First-principles data

According to HSEsol, Nb4GaC2 (space group R-3m) has a computed E_g of 0.0 eV.
At the HISS level, NiBaO3 (space group P63mc, #186) (remark: doubtful) shows an average volume per atom of 13 Å³ per atom. Experiment gives it a volume of 13.20 Å³/atom (diffraction).
According to PET-OMat-S (machine-learned potential), Zr5Mo2 (space group I4/mmm) has an average volume per atom of 21 Å³ per atom.
According to optB88-vdW, Ca2Cu6P5 (space group I4/mmm) (-0.8% biaxial strain in the (001) plane) has a N(E) within ~0.4 eV of E_F of 0.205 states/eV per atom.
At the HSE06 level, Rh2USi2 (space group Fmmm, #69) (+0.75% biaxial strain in the (110) plane) shows a net magnetic moment μ of 0.0 Bohr magnetons per atom.
At the HSE06 level, BaHSeI (space group P63mc, #186) shows an electron band mass of 0.68 mₑ.
According to r2SCAN+rVV10, ZrTi2Se5Te (space group P3m1, #156) (+3% biaxial strain in the (0001) plane, other dimensions held) (remark: doubtful: the average over energy may be far from the value at the Fermi level itself, and can even change the other way) has a N(E) within ~0.2 eV of E_F of 0.216 states/eV per atom.
According to PBEsol, In2Ag2MgSr (space group P-3m1, #164) has an average volume per atom of 24 Å³ per atom.
At the BEEF-vdW level, TiPbGe2O7 (space group C2, #5) shows an orientationally averaged effective hole mass (harmonic average) of 1.774 mₑ.
At the PBEsol level, VZnCd2Ga3 (space group C2/m) shows an average volume per atom of 17 Å³ per atom.
At the r²SCAN level, RbFeO6I (space group P312) (at 10 GPa) shows an average volume per atom of 13 Å³ per atom.
According to SCAN+rVV10, SiO2 (space group I41/amd, #141) (-1% uniaxial strain along [100]) has a computed minimum direct band gap of 6.410 eV. Experiment gives unstrained SiO2 (P42/mnm) an optical gap of 8.75 eV (single crystal, 290 K, optical absorption threshold).